Calculated properties

As measured, CsI (Pm-3m) has a bulk modulus of 12.6 GPa (adiabatic). We ran PET-MAD-S 1.6 (machine-learned potential) on CsCl-type cesium iodide (No. 221) and found that its bulk modulus is 12 GPa.
We ran DFT-PBE on Y3Co6Al2 (Im-3m) and found that its formation energy is -0.33 eV per atom.
When As1 O4 P1 (No. 63) is calculated with r2SCAN+D3(BJ)-ATM, the formation energy is -1.69 eV per atom.
Experiment gives LaGaO3 (R-3c) a volume of 11.91 Å³/atom (diffraction). When rhombohedral perovskite lanthanum gallate (started as R3c) is calculated with MACE-MPA-0+D3(BJ) (machine-learned potential), the volume is 11.9 Å³ per atom.